δ-GaSe, +4.5% shear strain between [1-100] and [11-20] by GAM → calculated band gap 1.08 eV; vs lab value: GaSe (P63mc): band gap = 3.5 eV (film, 1 layer, 77 K, scanning tunnelling spectroscopy)
Cu2HgGeSeTe3 [#8], +2.4% biaxial strain in the (001) plane, other dimensions held by r²SCAN → average nearest-neighbour interatomic distance 2.565 Å, distance from mercury to the closest atom in its first coordination shell 2.832 Å, maximum first-shell Hg–neighbour separation r_max 2.899 Å
Zr2PbB [#166], on the lattice of Zr2GaB by r²SCAN → average nearest-neighbour interatomic distance 2.499 Å, mean bond length between the Pb site and its 6 nearest neighbours 2.957 Å
TaSn2PtS8 [#10] by rev-vdW-DF2 → volume per atom 21.3 Å^3/atom
Mo3WO12 [#8], +3% biaxial strain in the (001) plane, other dimensions held by rev-vdW-DF2 (remark: doubtful) → hole effective mass (harmonic mean over directions) 1.937 m₀
Nb6NiBi2 [#189] by r²SCAN+rVV10 → volume per atom 18.9 Å^3/atom
CoNi4Al5 [P3m1], at 8 GPa by r²SCAN (remark: doubtful) → volume per atom 11.9 Å^3/atom
SrLaSn4 [P2/m] by MACE-MPA-0 (machine-learned potential) → E_f -0.52 eV/atom